Simulation summary

Q: What does DFT (PBEsol) give for K4BeSb2 [R-3m] (remark: doubtful)?
A: The static k value is 8.4.

Task: estimate the DFT (PBEsol) result for rock-salt lutetium monosulfide (+1.5% biaxial strain in the (001) plane, other dimensions held).
Answer: calculated band-gap energy 0.00 eV

Task: estimate the DFT (PBEsol) result for RbYS₂ [R-3m].
Answer: bulk modulus K 47 GPa

Task: estimate the GLLB-SC result for pyrite iron disulfide [Pa-3].
Answer: electron band mass 0.44 m₀

Task: estimate the DFT (PBEsol) result for ZrNi₂Al [Fm-3m] (remark: without LO-TO splitting).
Answer: top zone-centre optical mode 289 cm^-1

Q: What does GFN1-xTB (tight binding) give for InGaN2 [P-4m2]?
A: The average volume per atom is 14.8 A^3/atom.

Q: What does HSE06@PBE give for 3C-silicon carbide [F-43m] (-2.4% biaxial strain in the (001) plane)?
A: The calculated band-gap energy is 2.02 eV.
In the lab, unstrained SiC (β (cubic, 3C), F-43m) shows a band gap of 2.3 eV.

Task: estimate the DFT (PBEsol) result for NaCl-type barium sulfide (-1.6% biaxial strain in the (110) plane).
Answer: average volume per atom 31.2 A^3/atom
Experiment gives unstrained BaS (Fm-3m) a volume of 32.58 Å³/atom (diffraction).